Within HSE12s, cubic antiperovskite Sr₃NSb ((001)-plane biaxial strain: -3%) is found to have a theoretical smallest direct gap of 0.698 eV. In experiments on Sr3NSb (Pm-3m), the optical gap is 1.15 eV (at an unstated temperature, by diffuse reflectance, on a powder).